First-principles data

At the HSE06+D3 level, Xe in P63/mmc shows a volume of 72.3 Å³ per atom.
According to DFT (PBEsol), AlIn<sub>4</sub>P<sub>3</sub>As<sub>2</sub> in Imm2 has an onset of strong absorption (10 per μm) of 1.921 eV, a reflectance at 589 nm of 40.53 %, a refractive index at 589 nm of 4.352, an extinction coefficient at 589 nm of 0.792, a refractive index at 193 nm of 1.096 and an extinction coefficient at 193 nm of 2.497.
According to DFT (r2SCAN), HgAgLiSiTe<sub>4</sub> in Pc has a hole mass (harmonic mean over directions) of 0.358 m_e.
At the DFT (PBEsol) level, Cr2GdGe2 in I4/mmm (at the lattice parameters of NpCr2Ge2) shows a magnetic moment of 1.40 μB per atom.
At the DFT (r2SCAN) level, Zn<sub>3</sub>Pt<sub>4</sub>Ag in I4/mmm shows a density of 15.27 g/cm³, a mean distance to the nearest neighbour of 2.674 Å, a lattice constant a of 4.032 Å, a lattice constant c of 14.50 Å and a mean distance from the Ag site to its 12 nearest neighbours of 2.805 Å.
At the hybrid DFT (HSE06) level, Zn<sub>3</sub>HgSTe<sub>3</sub> in R3m (ε<sub>biax</sub> = +1.5% in the (0001) plane) shows a calculated band gap of 0.63 eV.
According to r²SCAN+D3(BJ), C<sub>3</sub>H<sub>9</sub>In in P4<sub>2</sub>/n (P = 3 GPa) (remark: doubtful) has a hole mass (harmonic mean over directions) of 1.372 m_e.
At the PBEsol+D3(BJ) level, C4I4S3 in P-1 shows a formation energy of 0.04 eV per atom.
At the DFT (r2SCAN) level, SiO<sub>2</sub> in P1 (uniaxially strained by +2% along [100]) (remark: doubtful) shows a hole mass (harmonic mean over directions) of 4.609 m_e.
At the r²SCAN-L level, CrNb<sub>3</sub> in P4/mmm shows a volume of 16.4 Å³ per atom.
According to rev-vdW-DF2, AuI in Cmcm (remark: doubtful: it relaxed to a cell whose proportions differ from the given one's by over 8%) has a volume of 33.8 Å³ per atom. In experiments on AuI (P42/ncm), the volume is 32.48 Å³/atom (diffraction).
According to hybrid DFT (HSE06), PbGeAs<sub>2</sub> in I-42d (using the CdGeAs<sub>2</sub> cell parameters) has a calculated band gap of 0.00 eV.
According to r²SCAN+D3(BJ)-ATM, Y5SiSe4 in I4/m has a density of states within about 0.2 eV of the Fermi level of 0.415 states/eV per atom.
According to DFT (LDA), Al<sub>2</sub>Co<sub>3</sub>Si in P4/mmm (ferromagnetically ordered) has a density of states within about 0.4 eV of the Fermi level of 0.613 states/eV per atom, a spin polarisation near the Fermi level of 3.32 % and a largest spin moment on one atom of 0.332 μB.
At the MS2 level, NiAs-type NbS in P63/mmc (at 7.5 GPa) shows a volume of 15.1 Å³ per atom. In the lab, NbS (P63/mmc) at ambient pressure shows a volume of 15.42 Å³/atom (diffraction).
According to DFT (LDA), AgPd in Pmmn has a mean Fermi velocity of 3.975 10⁵ m/s.